CaSrSi in No. 62, neutral Sr vacancy (V(Sr)), 24 atoms/cell | GGA-PBE (remark: doubtful: the moment doesn't fit the electron count, so bands are partly filled on this k-mesh) | theoretical max. energy gap near EF: 0.565 eV | theoretical E_gap (HOMO-LUMO): 0.000 eV
cubic GaP, Sn atom occupying a Ga lattice site (Sn(Ga)), substituted fraction x = 1/16 | r2SCAN meta-GGA | theoretical max. energy gap near EF: 1.719 eV | theoretical E_gap (HOMO-LUMO): 0.000 eV; vs experimental value: undoped GaP (cubic, F-43m): band gap 2.26 eV (300 K)
matlockite (PbFCl), I atom occupying a Cl lattice site (I(Cl)), substituted fraction x = 1/8 | PBE0@PBE | theoretical max. energy gap near EF: 4.624 eV | theoretical E_gap (HOMO-LUMO): 4.624 eV; vs experimental value: undoped PbFCl (P4/nmm): optical gap 4.59 eV (single crystal, transmission edge)
Al₃As₂Sb in No. 8, Be atom occupying an Al lattice site (Be(Al)) (next to 3 As and 1 Sb), substituted fraction x = 1/15 | GGA-PBE | theoretical max. energy gap near EF: 0.952 eV | theoretical E_gap (HOMO-LUMO): 0.000 eV
ordered Sc₀.₈Al₀.₂N in No. 12 | HSE06 hybrid DFT | theoretical max. energy gap near EF: 1.237 eV | theoretical E_gap (HOMO-LUMO): 1.237 eV
WMo3Se4Te4 in Imm2 | r2SCAN+rVV10 | theoretical max. energy gap near EF: 0.830 eV | theoretical E_gap (HOMO-LUMO): 0.830 eV
beta-Si₃N₄ | PBE+D2 | theoretical max. energy gap near EF: 4.253 eV | theoretical E_gap (HOMO-LUMO): 4.253 eV; vs experimental value: Si3N4 (amorphous): band gap 5.0 eV (298 K)
ScInAl2N4 in R3m, neutral N vacancy (next to 3 Al and 3 Sc), 32-atom cell | GGA-PBE | theoretical max. energy gap near EF: 0.813 eV | theoretical E_gap (HOMO-LUMO): 0.000 eV
Rh₂O₃ in No. 167, neutral Rh vacancy (V(Rh)), 40 atoms/cell | HSEsol (remark: doubtful) | theoretical max. energy gap near EF: 1.073 eV; vs experimental value: undoped Rh2O3 (I, R-3c): band gap 1.4 eV
thenardite (Na2SO4) in Fddd | HSE06@PBE | theoretical max. energy gap near EF: 7.159 eV | theoretical E_gap (HOMO-LUMO): 7.159 eV
4H-SiC | mBJ | theoretical max. energy gap near EF: 3.174 eV | theoretical E_gap (HOMO-LUMO): 3.174 eV; vs experimental value: band gap 3.25 eV (4H, indirect)
ordered Cd₀.₅Zn₀.₅S₀.₅Se₀.₅ in No. 156 | HSE06 hybrid DFT | theoretical max. energy gap near EF: 1.726 eV | theoretical E_gap (HOMO-LUMO): 1.726 eV; vs experimental value: Cd0.5Zn0.5S0.5Se0.5 (wurtzite, P63mc): band gap 2.45 eV (film, 300 K, optical transmission)
ScGeBi₃Te₇ in No. 156 | HSE06 hybrid DFT | theoretical max. energy gap near EF: 1.197 eV | theoretical E_gap (HOMO-LUMO): 1.197 eV
ScSbO₄ in No. 82, Cd atom occupying a Sc lattice site (Cd(Sc)), substituted fraction x = 1/8 | PBE0 | theoretical max. energy gap near EF: 4.122 eV | theoretical E_gap (HOMO-LUMO): 1.521 eV | net magnetic moment of the simulation cell (spin only): 1 μ_B | largest on-site spin moment: 0.193 μ_B
zinc-blende Si₀.₅Ge₀.₅, neutral Si on the Ge site (Si(Ge)), 54 atoms/cell | PBE0 | theoretical max. energy gap near EF: 2.029 eV | theoretical E_gap (HOMO-LUMO): 2.029 eV; vs experimental value: Si0.5Ge0.5 (alloy, amorphous): optical gap 1.45 eV (film, hydrogenated a-Si,Ge:H, about 50 at.% Ge, glow discharge, Tauc plot)
Ta3NbO10 in Pmm2 | GGA-PBEsol | theoretical max. energy gap near EF: 1.709 eV | theoretical E_gap (HOMO-LUMO): 1.709 eV